Computed values

When Bi4O4Se3 (Amm2, No. 38) is calculated with HSE06 with spin-orbit coupling, the share of the conduction edge's spins on one axis in HSE06 is 100 %, the spin splitting at the conduction edge in HSE06 is 260 meV, the band gap with spin-orbit coupling in HSE06 is 0.79 eV, the share of the valence edge's spins on one axis in HSE06 is 99 %, the spin splitting at the valence edge in HSE06 is 0.000 meV and the linear coefficient of the valence edge's spin splitting in HSE06 is 0.09 eV Å.
When Bi3InSe6 (R3m) is calculated with HSE06 with spin-orbit coupling, the share of the conduction edge's spins on one axis in HSE06 is 50 %, the spin splitting at the conduction edge in HSE06 is 112 meV, the band gap with spin-orbit coupling in HSE06 is 0.15 eV, the share of the valence edge's spins on one axis in HSE06 is 50 %, the spin splitting at the valence edge in HSE06 is 98 meV and the linear coefficient of the valence edge's spin splitting in HSE06 is 1.89 eV Å. In the lab, Bi1.5In0.5Se3 (alloy, R-3m) shows a band gap of 0.6 eV (film, optical).
When AsTeSe2 (P1) is calculated with HSE06 with spin-orbit coupling, the share of the conduction edge's spins on one axis in HSE06 is 79 %, the spin splitting at the conduction edge in HSE06 is 120 meV, the band gap with spin-orbit coupling in HSE06 is 0.98 eV, the spin splitting at the valence edge in HSE06 is 36 meV, the linear coefficient of the conduction edge's spin splitting in HSE06 is 0.462 eV Å and the overall share of the conduction edge's spins on one axis in HSE06 is 79 %.
When Ga3AsTeSe2 (Cm, No. 8) is calculated with HSE06 with spin-orbit coupling, the share of the conduction edge's spins on one axis in HSE06 is 69 %, the spin splitting at the conduction edge in HSE06 is 0.000 meV, the band gap with spin-orbit coupling in HSE06 is 0.74 eV, the share of the valence edge's spins on one axis in HSE06 is 96 %, the spin splitting at the valence edge in HSE06 is 0.000 meV and the linear coefficient of the valence edge's spin splitting in HSE06 is 0.36 eV Å.